Calculated properties

VASP (PBEsol with hybrid band edges) run on GaSe, doped with 10^17.3 cm⁻³ Cd and 10^19.5 cm⁻³ Te, grown at 900 °C with anion share 0.85 finished: base-10 logarithm of the hole concentration per cm³ = 15.85, compensating charge density (log10 of the value in cm⁻³) = 17.06, solute supersaturation Δμ = -0.372 eV
r2SCAN+rVV10 run on Ba2SbBr [R-3m] finished: enthalpy of formation = -1.79 eV atom⁻¹
r2SCAN run on orthorhombic La3Cu4Ge4 (121) [Immm] (remark: on (121), nearest to Ge and La) finished: r2SCAN NH3(g) dissociative chemisorption barrier = 0.17 eV, NH3 dissociation barrier relative to the adsorbed molecule at the r2SCAN level = 1.06 eV, NH3 dissociation TS energy (r2SCAN) = 0.17 eV, r2SCAN dissociative adsorption energy of NH3 (adjacent fragments) = -0.87 eV
Our DFT code (r2SCAN, Freysoldt) run on C-doped Al34Ga6In8N48 finished: (+/−) transition level depth = 0.331 eV, effective correlation energy U_eff = 0.714 eV, photoionization energy = 0.810 eV
r2SCAN run on orthorhombic sodium lanthanum titanate [Pmc21] finished: enthalpy of formation = -3.34 eV atom⁻¹
rev-vdW-DF2 run on trigonal TaSeS [P3m1] finished: net magnetization = 0.00 μ_B/atom
r2SCAN run on tetragonal sodium orthothiosilicate [P-421c] finished: mean atomic volume = 22.0 Å^3/atom
r2SCAN run on rhombohedral Ca4RhAu15Pb4 [R3m] finished: D_calc = 13.37 g cm⁻³, energy relative to competing phases = 64 meV atom⁻¹, cohesive energy = 3.57 eV atom⁻¹, DOS at E_F = 0.58 per eV per atom
PBE run on orthorhombic dibarium silicide [Cmcm] finished: enthalpy of formation = -0.24 eV atom⁻¹ [lab value: Ba2Si (Pnma): formation enthalpy -107 kJ/mol (powder, Knudsen effusion vapour pressures)]
r2SCAN+rVV10 run on orthorhombic LaPdSn [Pnma] finished: calculated bandgap energy = 0.00 eV
PBE bands corrected to HSE06 with PBE electron-phonon scattering, in an energy-diffusion equation run on 7 µm of 3C-AlGaN2, doped to 1e16 cm⁻³ finished: field for an electron ionization rate of 10⁴ cm⁻¹ = 3.75 MV/cm
RPBE run on ThUAl4 [F-43m], (111) surface finished: RPBE adsorption energy of H = -0.32 eV
HSE (25% exact exchange in Si, 33% in Ge) defect energies with mass action run on (Zn, P)-codoped Si (N_Zn = 10^16.95 cm⁻³, N_P = 10^16.56 cm⁻³, T_growth = 1100 °C) (remark: in holes, at the solubility limit) finished: log10 of the maximum achievable doping in cm⁻³ = 4.899
r2SCANh run on B1 manganese monoxide finished: maximum atomic magnetic moment μ_max = 4.23 μ_B, magnetization = 0.00 T, E(lowest non-FM order) − E(FM) = -87 meV per magnetic atom [lab value: ordered moment 4.79 μB (for Mn)]
r2SCAN run on Ca6TeO6(O2)3 [R-3] finished: net magnetization = 0.00 μ_B/atom
BEEF-vdW run on rhombohedral Gd3O4I [R-3m] (remark: the magnetic order is undecided) finished: net magnetization = 0.88 μ_B/atom
HSE06 run on rhombohedral samarium orthoaluminate (remark: 4f levels left out) finished: calculated E_g (direct) = 6.33 eV
r2SCAN run on Na4Zn2Sn3O10 [Cm] finished: D_calc = 5.20 g cm⁻³, energy relative to competing phases = 58 meV atom⁻¹, cohesive energy = 4.19 eV atom⁻¹
r2SCAN run on Tl-1201 (TlSr2CuO5) finished: mean atomic volume = 13.6 Å^3/atom
PBEsol rigid separation run on TiN–HfO2–SiO2 heterostructure with 2.76 nm of HfO2, 0.4 nm of SiO2, an oxygen plane hosting 2 N and a contact plane hosting 4 Ir finished: work of separation per unit area = 5.12 J m⁻²
r2SCAN+rVV10 run on hexagonal LuAuIn [P-62m] finished: mean atomic volume = 21.4 Å^3/atom
r2SCAN+rVV10, against HSE06's band edges run on rhombohedral BaHgO2 [R-3m], interstitial hydrogen finished: depth of the hydrogen interstitial donor level below the conduction band edge = 1.82 eV
HSE06 run on layered hexagonal MgMoN2 finished: calculated bandgap energy = 1.24 eV
r2SCAN run on MoSe2: monolayer MoSe2 with 3 H added and 2 Se removed, structure 9bc075 finished: energy difference ΔE with respect to the starting configuration = -0.13 eV
r2SCAN+rVV10 run on cubic Au2Al [Fm-3m] finished: enthalpy of formation = -0.27 eV atom⁻¹ [lab value: Au2Al (γ): formation enthalpy -104.7 kJ/mol]
VASP (PBEsol) run on InAs doped to 10^18.85 cm⁻³ with beryllium and grown at 900 °C with the anion chemical potential a fraction 0.54 of the way from the anion-poor to the anion-rich limit finished: base-10 logarithm of the hole concentration per cm³ = 18.88, acceptor transition level relative to the VBM = 0.0147 eV, solute supersaturation Δμ = -0.585 eV
r2SCAN run on hexagonal SrCo2Al9 [P6/mmm] finished: D_calc = 3.58 g cm⁻³, energy relative to competing phases = -53 meV atom⁻¹, cohesive energy = 4.03 eV atom⁻¹, DOS at E_F = 0.13 per eV per atom [lab value: density 3.49 g/cm³ (single crystal, measured density)]
r2SCAN run on cubic thorium monophosphide [Fm-3m] finished: net magnetization = 0.00 μ_B/atom
r2SCAN+rVV10 run on γ-germanium(IV) nitride (111) finished: γ_surf = 2.99 J m⁻²
r2SCAN run on hexagonal YbCuSb (10-12) [P63/mmc] finished: γ_surf = 0.83 J m⁻²
r2SCAN run on NaLiMoO4 [P4122] finished: net magnetization = 0.00 μ_B/atom
r2SCAN run on Ba3TiO5 [I4/mcm] finished: mean atomic volume = 17.6 Å^3/atom